| Formula | Space group | measured | Method | Remark | Formation energy from the elements [eV/atom] |
|---|---|---|---|---|---|
| monoclinic W2Mo3S6Se4 | No. 8 | - | r²SCAN+D3(BJ) | - | -0.90 |
| Mg2Cu | Fddd | formation enthalpy = -29.41 kJ/mol (calorimetry) | BEEF-vdW | doubtful: it includes the strain energy of another functional's geometry | -0.10 |
| LaPtSiGe | Amm2 | - | PET-MAD-S 1.6 (machine-learned potential) | - | -1.04 |
| monoclinic Ca4As7P | No. 8 | - | MACE-MPA-0 (machine-learned potential) | - | -0.73 |
| orthorhombic RbSrCl3 | No. 62 | - | rev-vdW-DF2 | doubtful: it includes the strain energy of another functional's geometry | -2.45 |
| FeB-type TiSi | - | formation enthalpy = -39.2 kcal/mol (orthorhombic) | PET-OMAD-S (machine-learned potential) | - | -0.86 |
| monoclinic LaPbO2Cl | No. 11 | - | PBEsol+D3 | - | -2.46 |
| triclinic Pt7Cu4 | No. 2 | - | HSE | doubtful: it includes the strain energy of another functional's geometry | -0.16 |
| tetragonal Y4BiP3S4 | No. 121 | - | SG4 | - | -1.52 |
| tetragonal Cd2SnSiP4 | No. 82 | - | HSE | - | -0.22 |
| monoclinic AgP3O8 | No. 12 | - | r²SCAN+D3(BJ)-ATM | doubtful: it relaxed to a cell whose proportions differ from the given one's by over 8% | -1.93 |
| GaGeS3 | P-31m | - | r²SCAN+D3(BJ) | - | -0.55 |